Simulation summary

Ga2Np (I4_1/amd) was studied in r2SCAN meta-GGA, where its atomic volume equals 22 Å³ per atom.
GaMn2Mo (I4/mmm) was studied in r2SCAN meta-GGA, where its magnetization M equals 0.0 μB per atom.
Within r2SCAN meta-GGA, Be4CrV (P-3m1) is found to have a magnetization M of 0.0 μB per atom.
Within DFT (PBE), CaH2O2 (P-3m1) is found to have an E_form of -1.9 eV/atom. In the lab, it shows a formation enthalpy of -986.09 kJ/mol (single crystal, 298.15 K, solution calorimetry).
Within rev-vdW-DF2, ClI2Si (C2/m) is found to have an atomic volume of 38 Å³ per atom.
Within r2SCAN+rVV10, anti-PbCl2-type rubidium sulphide is found to have an E_form of -1.2 eV/atom. Experiment gives Rb2S (Fm-3m) a formation enthalpy of -1.2 eV/atom (298 K).
AlNaS2 (I-42d) was studied in DD-RSH-CAM, where its theoretical band gap E_g equals 5.9 eV.
Within HSE06 hybrid DFT, MnPRb (P4/nmm) is found to have a theoretical E_g^dir of 1.80 eV and a calculated density of 3.69 g/cm^3.
CrO3Rb2 (C2/m) was studied in r2SCAN+U, where its calculated density equals 3.89 g/cm^3 and its E_hull (compound itself excluded from the hull) equals 26 meV atom⁻¹.
AgBiLi2O4 (P2/m) was studied in r2SCAN meta-GGA, where its E_form equals -1.3 eV/atom.
Within r2SCAN+U, Al3CrO6 (R-3c) is found to have an E_form of -3.1 eV/atom.
O7Re2Sr3 (I4/mmm) was studied in r2SCAN linear response, where its width of the magnon spectrum calculated by linear response equals 329 meV, its θ_CW (linear response) equals -1128 K and its spin-wave velocity v_sw from linear-response theory equals 130.6 km/s.
B6Ir3Ti8 (Cmmm) was studied in r2SCAN meta-GGA, where its magnetization M equals 0.0 μB per atom.
Cs2F6Te (Fm-3m) was studied in HSE06 hybrid DFT, where its theoretical E_g^dir equals 5.54 eV.
Al2HMn2Ni4 (P4mm) was studied in r2SCAN meta-GGA, where its magnetization M equals 1.0 μB per atom.
CeO7U2 (Imm2) was studied in r2SCAN+U, where its theoretical band gap E_g equals 0.9 eV.
Within r2SCAN+rVV10, TiS3 (P21/m) is found to have an atomic volume of 19 Å³ per atom. As measured, it has a volume of 18.12 Å³/atom (293 K, diffraction).
Th3Bi4 (I-43d) was studied in r2SCAN meta-GGA, where its magnetization M equals 0.0 μB per atom.
Within r2SCAN+rVV10, Ga4SeS5 (P1) is found to have a magnetization M of 0.0 μB per atom.
VO2 (Im-3m) was studied in r2SCAN+U, where its maximum atomic magnetic moment μ_max equals 0.81 μB, its net magnetization equals 0.14 T, its magnitude of the spin polarisation of the Fermi-level density of states equals 100 % and its energy gain of the FM state over the most stable alternative spin configuration equals 52 meV per magnetic atom.
Cu2Ni3O5 (C2/m) was studied in r2SCAN meta-GGA, where its E_form equals -1.0 eV/atom.
CsNaP2S6 (C2) was studied in r2SCAN+rVV10, where its calculated density equals 2.58 g/cm^3, its E_hull (compound itself excluded from the hull) equals 3 meV atom⁻¹ and its E_coh equals 3.51 eV/atom.
Within r2SCAN+U, Fe5Na4O10 (P-1) is found to have an atomic volume of 11 Å³ per atom.
LuSe2Tl (Fd-3m) was studied in r2SCAN+rVV10, where its magnetization M equals 0.0 μB per atom.